First-principles data

We ran PBE on MnCu2As in No. 141 and found that its atomic volume is 13.8 Å³ per atom.
When Li2SrSnS4 in No. 121 (P = 2 GPa) is calculated with r²SCAN, the atomic volume is 21.4 Å³ per atom. Measurements on Li2SrSnS4 (I-42m) at ambient pressure find a volume of 21.94 Å³/atom (296 K, diffraction).
We ran SevenNet-l3i5+D3(BJ) (machine-learned potential) on WS3 in No. 129 (P = 0.5 GPa) (remark: doubtful: it relaxed to a cell whose proportions differ from the given one's by over 8%) and found that its atomic volume is 28.9 Å³ per atom.
When CoNi3 in No. 166 (biaxially strained by -1.5% in the (0001) plane) is calculated with PBEsol, the atomic volume is 10.2 Å³ per atom.
When InB3N2As2 in No. 160 is calculated with GFN1-xTB (tight binding), the atomic volume is 12.1 Å³ per atom.
When PtSi in P213 is calculated with rev-vdW-DF2, the atomic volume is 15.2 Å³ per atom. Experimentally, PtSi (Pnma) has a volume of 14.79 Å³/atom (diffraction).
When MnFePtPd in No. 47 is calculated with PBE (remark: not the ground state), the atomic volume is 14.4 Å³ per atom.
When InGaAl4N6 in P3m1 (+2.4% biaxial strain in the (11-20) plane) is calculated with PBEsol, the atomic volume is 11.8 Å³ per atom.
When ordered MoS0.75Te1.25 in No. 6 is calculated with PBE+D3(BJ), the atomic volume is 21.8 Å³ per atom.
When Ti2VCN2 in No. 12 (C2/m site ordering) is calculated with PET-MAD-S 1.6 (machine-learned potential), the atomic volume is 9.4 Å³ per atom.
When RuNiSi4 in R-3m is calculated with PBE, the atomic volume is 14.3 Å³ per atom.
We ran rev-vdW-DF2 on CdSiAsCl in No. 156 (P = 2 GPa) and found that its atomic volume is 24.4 Å³ per atom.
When HfNbO4 in I41/amd (+1.5% biaxial strain in the (100) plane) is calculated with PBE, the atomic volume is 10.9 Å³ per atom.
We ran vdW-DF-cx on TiWN2 in No. 25 and found that its atomic volume is 9.8 Å³ per atom.
When ordered PbGe0.25Sn0.75 in No. 3 (+1% strain applied along the [001] axis) is calculated with PBEsol, the atomic volume is 36.1 Å³ per atom.
We ran r²SCAN on ordered Ge0.125Si0.875 in No. 146 (biaxially strained by +2.4% in the (0001) plane) and found that its atomic volume is 19.3 Å³ per atom.